Calculated properties

compound & symmetry & system & theory & remark & result & expt. \\
\hline
tetragonal ordered Si₀.₅Ge₀.₅ & I-4m2 & -0.8% (001) biaxial strain & Tersoff (force field) & - & frequency of the lowest Γ-point optical mode (negative values denote imaginary frequencies) 145.7 1/cm & - \\
cubic ordered GaSb₀.₂₅As₀.₇₅ & P-43m & - & DFT (PBE) & - & cell volume per atom 25 Å3/atom & - \\
rhombohedral ordered In₀.₆Al₀.₄P & R3m & - & PET-OMat-S (machine-learned potential) & - & C44 32.04 GPa; polycrystalline Poisson's ratio ν (Hill average) 0.274; empirical Vickers hardness estimate 5.397 GPa; polycrystalline P-wave velocity 5.484 km/s; isotropic aggregate VS 3.060 km/s; elastic Debye temperature θD 351.3 K & - \\
spinel Rh₂CoO₄ & - & under 2 GPa & DFT (PBE) & - & cell volume per atom 11 Å3/atom & - \\
La2Ni4Zn3Ge3 & P6/mmm & -1.2% biaxial strain in the (0001) plane & DFT (PBEsol) & - & lattice strain perpendicular to the (0001) planes 0.974 % & - \\
cubic perovskite BaNbO3 & Pm-3m & - & r2SCAN meta-GGA & - & mean density of states in a window of roughly ±0.2 eV centred on EF 0.250 states/eV per atom & - \\
tetragonal TaTiBa₂O₆ & P4/mmm & -2.4% (100) biaxial strain & DFT (PBEsol) & - & mean density of states in a window of roughly ±0.2 eV centred on EF 0.199 states/eV per atom; total energy per atom referenced to zero strain 20.14 meV atom⁻¹; mean in-plane normal stress in the tension-positive convention -10.52 GPa & - \\
tetragonal VFeSr₃O₇ & I4mm & - & PBE+U & - & maximum local spin moment 4.160 μB & - \\
cubic PbGaTa₆ & Pm-3 & cell parameters taken from V₆GaPb & SCAN & - & mean density of states in a window of roughly ±0.2 eV centred on EF 1.084 states/eV per atom & - \\
tetragonal TiSnBa₂O₆ & P4/mmm & +1.6% (001) biaxial strain & r2SCAN meta-GGA & - & cell volume per atom 14 Å3/atom & - \\
In2TeSe & - & sheet, -1% biaxial strain in its plane & r2SCAN meta-GGA & - & hole effective mass (harmonic mean over directions) 0.856 m_0; total energy per atom referenced to zero strain 1.383 meV atom⁻¹; average in-plane stress (tensile positive) -0.347 N/m & - \\
trigonal ordered Sn₀.₅Si₀.₅C & P3m1 & -3% [0001] uniaxial strain, lateral dimensions fixed & PW91 & - & theoretical energy gap 0.8 eV & - \\
AgCu11Al4 & P-4m2 & - & PET-OMAD-S (machine-learned potential) & - & formation energy per atom -0.2 eV/atom & - \\
CdZnO2 & Cm & on the lattice of MnZnO2 & DFT (PBEsol) & - & mean nearest-neighbor separation 1.932 Å; ⟨dNN⟩ (Cd site, 4-fold coordination) 2.089 Å & - \\
Mg3SSe2 & I-4m2 & - & r2SCAN meta-GGA & - & Voigt–Reuss–Hill shear modulus 19.00 GPa; modulus of elasticity (Hill average) 50.94 GPa; C11 85.61 GPa; C12 28.86 GPa; C13 46.13 GPa & - \\
Hf & P6/mmm & - & DFT (PBEsol) & - & cell volume per atom 22 Å3/atom & Hf (P63/mmc): volume 22.35 Å³/atom (diffraction) \\
NbMoS4 & - & sheet, on the lattice of NbMoSe4 & DFT (PBEsol) & - & electron work function 6.1 eV & - \\
Ti6SeS5 & P-6m2 & - & PET-OMat-S (machine-learned potential) & - & cell volume per atom 15 Å3/atom & - \\
CdCl2 & R-3m & +3% biaxial strain in the (0001) plane, other dimensions held & revPBE+D3(BJ) & - & total energy per atom referenced to zero strain 10.26 meV atom⁻¹; mean in-plane normal stress in the tension-positive convention 2.098 GPa & - \\
monoclinic ordered In₀.₅Al₁.₅O₃ & Pm & - & DFT (PBE) & - & average electron effective mass 0.54 m_0 & - \\
RhNiCu & I4mm & +2% biaxial strain in the (001) plane & DFT (PBE) & doubtful & mean in-plane normal stress in the tension-positive convention 2.511 GPa & - \\
tetragonal PdK₂Cl₄ & P4/mmm & +1.2% (100) biaxial strain & PET-OMAD-S (machine-learned potential) & - & cell volume per atom 29 Å3/atom & unstrained PdK2Cl4 (P4/mmm): volume 28.77 Å³/atom (diffraction) \\
monoclinic Hg₄SSeTe₂ & Pm & under 1.5 GPa & DFT (PBE) & - & cell parameter a 6.301 Å; lattice constant b 4.471 Å; lattice parameter c 8.963 Å; theoretical density 7.686 g/cm³; mean nearest-neighbor separation 2.668 Å; ⟨dNN⟩ (Hg site, 4-fold coordination) 2.743 Å & - \\
monoclinic NbTaSe₅ & Cm & - & MACE-MPA-0 (machine-learned potential) & - & cell volume per atom 34 Å3/atom & - \\